Computed values

Compound & Symmetry & System & Theory & Remark & net magnetic moment μ [μB per atom] & experiment \\
\hline
tetragonal Fe4V5W & P4/mmm & - & rVV10 & doubtful & 0.27 & - \\
orthorhombic O3PbRu & Pnma & at 2 gigapascals & HSE06 hybrid DFT & - & 0.40 & - \\
triclinic C8H24Cl2CuN4O8 & P-1 & - & r2SCAN+rVV10 & - & 0.02 & - \\
Fe2MnPd & Fm-3m & at 20 GPa & vdW-DF-cx & - & 1.64 & - \\
trigonal CoIrLaO6 & P312 & at 4 gigapascals & r2SCAN meta-GGA & - & 0.33 & - \\
tetragonal CuGe2MnSr & I-4m2 & - & TM & - & 0.72 & - \\
tetragonal Co4InSbSn2 & I4/mmm & lattice parameters set to Ag4InSn2Sb values & DFT (PBEsol) & - & 0.60 & - \\
tetragonal Al4CoGd2Sn2 & I4/mmm & - & DFT (PBEsol) & - & 1.56 & - \\
NaMoF6 & Fm-3m & - & MS-PBEl & - & 0.12 & - \\
MnPdNiGa & I-4m2 & +2% biaxial strain in the (001) plane & SCAN & - & 1.13 & - \\
tetragonal Ni4Pt & I4/m & biaxially strained by +2.4% in the (001) plane, cell otherwise fixed & DFT-LDA & - & 0.58 & - \\
FeB-type manganese monoboride & - & uniaxial [010] strain of +1.5%, laterally clamped & optPBE-vdW & - & 0.88 & unstrained MnB (Pnma): saturation moment per atom 0.93 μB (VSM) \\
CsMnOsO6 & P-31m & - & WC & - & 0.18 & - \\
tetragonal Ag2NiPd9 & P4/mmm & (001) in-plane biaxial strain of -1% & PBEsol+SOC & doubtful: the k-mesh, or the interpolation on it, may be too coarse & 0.12 & - \\
LiSr2RuO6 & I4/m & - & r2SCAN+SOC & - & 0.10 & - \\
orthorhombic FeNi4Pd2Pt & Pmmm & lattice parameters set to FeCo2PtNi4 values & v2-sregTM & - & 0.81 & - \\